Calculated properties

| Formula | Space group | Case | Theory | Formation energy per atom [eV atom⁻¹] | expt. |
|---|---|---|---|---|---|
| LiBaBr3 | Ama2 | - | r²SCAN | -2.21 | - |
| Cs2NaAuF6 | P4/mmm | - | r²SCAN+rVV10 | -2.35 | - |
| C4H6S4 | P-1 | - | r²SCAN+rVV10 | 0.03 | - |
| ThTe2 | P-3m1 | no spin | r²SCAN+rVV10 | -1.34 | - |
| Ba3La2Al2O8(O2) | I4/mmm | - | r²SCAN | -3.12 | - |
| LaMnBiO | P4/nmm | - | r²SCAN+rVV10 | -1.91 | - |
| CoTeBr | P3m1 | - | GGA-PBE | -0.25 | - |
| CuGaSnS4 | Imma | - | r²SCAN | -0.57 | - |
| chiolite Na5Al3F14 | - | - | r²SCAN+rVV10 | -3.55 | formation enthalpy = -7580 kJ/mol (298 K, thermochemical tables) |
| CsZn4SbP2 | R-3m | - | r²SCAN | -0.32 | - |
| Ti6MoIr | Pm-3 | - | r²SCAN | -0.24 | - |
| VCo6Be16 | Fd-3m | nonmagnetic calculation | r²SCAN | 0.05 | - |
| KFe2InO5 | C2/c | - | r²SCAN+U | -1.76 | - |
| CaVHO2 | C2/c | - | r²SCAN | -2.27 | - |
| Sr2Ni3Sb2O12 | C2/m | - | r²SCAN | -1.78 | - |
| C4H10O3Se3 | P1 | - | r²SCAN+D3 | -0.29 | - |